[HSE] In₃GaN₃Sb (Pmm2): calculated electronic band gap = 0.0 eV
[HSE] Nb₂Si (P6₃/mmc) (remark: doubtful: it includes the strain energy of another functional's geometry): formation energy per atom = -0.4 eV per atom
[rVV10] α-tin monoselenide, +1.6% uniaxial strain along [100]: volume per atom = 29 Å3/atom; vs measured: unstrained SnSe (Fm-3m): volume 27.27 Å³/atom (diffraction)
[r²SCAN] CsMg2Cd2As3 (P4mm): volume per atom = 28 Å3/atom